ordered Si0.5Ge0.5 in P-3m1, #164 was studied in PBE, where its shear modulus (Hill average) equals 53.91 GPa, its Young's modulus (Hill average) equals 130.1 GPa, its elastic constant C11 equals 154.5 GPa, its elastic constant C12 equals 40.34 GPa, its elastic constant C13 equals 25.03 GPa and its elastic constant C33 equals 175.1 GPa.
WZrGe4 in P2, #3 was studied in PET-MAD-S 1.6 (machine-learned potential), where its energy of formation equals -0.18 eV/atom.
Within PBE, NiPd5Ge2Si in Pm is found to have a density of 9.526 g/cm³, a mean distance to the nearest neighbour of 2.465 Å, a lattice constant a of 6.673 Å, a lattice constant b of 3.419 Å, a lattice constant c of 6.695 Å and a β of the conventional cell of 119.3 °.
Within MACE-MPA-0 (machine-learned potential), InCu2Ag in P3m1, #156 is found to have an elastic constant C44 of 21.39 GPa, a Poisson's ratio (Hill average) of 0.410, a longitudinal speed of sound in a polycrystal of 3.337 km/s, a transverse speed of sound in a polycrystal of 1.304 km/s and an elastic Debye temperature of 171.4 K.
Within GW (G₀W₀@PBE), RbTaO3 in R3m is found to have a calculated band gap of 3.74 eV.
Within PBE, cubic perovskite ZrBaO3 is found to have a mean electron mass of 0.50 m_e.
Within SevenNet-0 (machine-learned potential), ordered Ba0.5Ca0.5ZrO3 in P4/mmm, #123 (initial space group P4/mmm, form 1) is found to have a volume of 14.9 Å³/atom.
NaCl-type HfC was studied in MS2, where its volume equals 12.3 Å³/atom.
A nanosheet of SnMo3Te8 was studied in PBE+D3(BJ), where its lattice constant a equals 3.503 Å, its lattice constant b equals 6.259 Å, its mean distance to the nearest neighbour equals 2.778 Å, its height between the outermost atoms equals 11.30 Å, its shortest distance from Sn to its first shell of neighbours equals 2.872 Å and its longest distance from Sn to its first shell of neighbours equals 3.503 Å.
Within PBE+U, AgEuMg in Pnma, #62 is found to have an energy of formation of -0.28 eV/atom.
Within GFN1-xTB (tight binding), ordered Ga0.25Al0.75As in Amm2, #38 (remark: without LO-TO splitting) is found to have a top optical phonon of 344 cm-1.
Within r²SCAN+D3(BJ), a sheet of MgCdCl4 (+1.5% biaxial strain in its plane) is found to have an electron affinity of 3.31 eV.
Nb2O5 in I4/mmm, #139 was studied in RPBE, where its energy of formation equals -2.49 eV/atom. In the lab, Nb2O5 (phase not stated) shows a formation enthalpy of -1900 kJ/mol (298 K).
SnTiPb2O6 in Pmm2, #25 (+2.4% equibiaxial strain in (001)) was studied in PBE0, where its calculated smallest direct gap equals 4.014 eV.
ZnPbSe2 in R-3m, #166 was studied in LDA, where its density of states within about 0.2 eV of the Fermi level equals 0.072 states/eV per atom, its shear modulus (Hill average) equals 27.55 GPa, its Young's modulus (Hill average) equals 73.29 GPa, its elastic constant C11 equals 101.9 GPa, its elastic constant C12 equals 56.74 GPa and its elastic constant C13 equals 54.98 GPa.
Within r2SCAN, rock-salt CrN in Fm-3m, #225 (remark: not the ground state) is found to have a mean Fermi velocity of 2.783 10⁵ m/s, a spin polarisation near the Fermi level of 72.93 % and a largest spin moment on one atom of 2.870 μB. In the lab, it shows an ordered moment of 2.4 μB (for Cr, in the orthorhombic phase below the Néel point, by neutron diffraction).
Ge3Si in R3m (-1.2% biaxial strain in the (11-20) plane) was studied in PBE, where its energy relative to the unstrained cell equals 3.348 meV/atom and its mean in-plane stress, positive in tension equals -1.984 GPa.
Within LDA, InZnNiAs in P3m1, #156 is found to have a density of states within about 0.2 eV of the Fermi level of 0.442 states/eV per atom and a mean Fermi velocity of 6.604 10⁵ m/s.
Sn5SiGe6 in P31m, #157 (-1% equibiaxial strain in (0001)) was studied in PW91, where its energy relative to the unstrained cell equals 1.848 meV/atom and its mean in-plane stress, positive in tension equals -1.136 GPa.
t-HfO2 (under +4.5% shear between [100] and [001]) was studied in PBE, where its mean distance to the nearest neighbour equals 2.054 Å, its shortest distance from O to its first shell of neighbours equals 2.049 Å and its longest distance from O to its first shell of neighbours equals 2.073 Å.
CuPt-type In0.5Ga0.5P (+1% equibiaxial strain in (0001)) was studied in GFN1-xTB (tight binding) (remark: without LO-TO splitting), where its top optical phonon equals 338 cm-1. Measurements on unstrained In0.5Ga0.5P (alloy, F-43m) find a highest zone-centre phonon of 372 cm⁻¹ (infrared transmission).
Within LDA, ordered HfSi0.5Ge0.5 in Pmmm, #47 (at the lattice parameters of Ti2SiGe) (remark: doubtful) is found to have a mean Fermi velocity of 6.129 10⁵ m/s.
Within PBEsol, ordered Cd0.5Zn0.5S in P6_3mc, #186 (+1% equibiaxial strain in (10-10)) is found to have a hole mass (harmonic mean over directions) of 0.378 m_e, an energy relative to the unstrained cell of 1.263 meV/atom and a mean in-plane stress, positive in tension of 1.066 GPa.
NiCdO2 in R-3m, #166 (+2.4% biaxial strain in (0001), no Poisson relaxation) was studied in PBE, where its largest spin moment on one atom equals 1.514 μB, its energy relative to the unstrained cell equals 12.52 meV/atom and its mean in-plane stress, positive in tension equals 7.275 GPa.
TiCoF6 in Fm-3m, #225 was studied in HSE06 (remark: not the ground state), where its net moment equals 0.38 μB/atom.
Ni3PSn2Cl in R3m, #160 (uniaxially strained by +1% along [11-20]) was studied in PBE, where its volume equals 17.0 Å³/atom.
Within LDA, SnPbSbH in Amm2, #38 (at the lattice parameters of PbSnSbF) is found to have a density of states within about 0.2 eV of the Fermi level of 0.410 states/eV per atom and a mean Fermi velocity of 7.529 10⁵ m/s.
ordered Ca0.5Sr0.5NbO3 in P4/mmm, #123 was studied in PBEsol, where its energy of formation equals -2.92 eV/atom.
Within SCAN, Ni3Pd3CoMn in P-4m2, #115 is found to have a net moment of 1.18 μB/atom.
alpha-Sn (under 3 GPa) was studied in MACE-MPA-0 (machine-learned potential) (remark: without LO-TO splitting), where its top optical phonon equals 171 cm-1. When Sn (diamond cubic (alpha-Sn), Fd-3m) is measured, the highest zone-centre phonon is 198 cm⁻¹ (film, 300 K, Raman spectroscopy).
zinc-blende GaN (+1% equibiaxial strain in (110)) was studied in r2SCAN, where its volume equals 11.5 Å³/atom. When unstrained GaN (P63mc) is measured, the volume is 11.52 Å³/atom (diffraction).
FePd in Pm-3m, #221 (at the lattice parameters of CoFe) was studied in PW91, where its net moment equals 1.55 μB/atom. When unstrained FePd (alloy, Fm-3m) is measured, the saturation moment per atom is 1.685 μB (magnetic induction).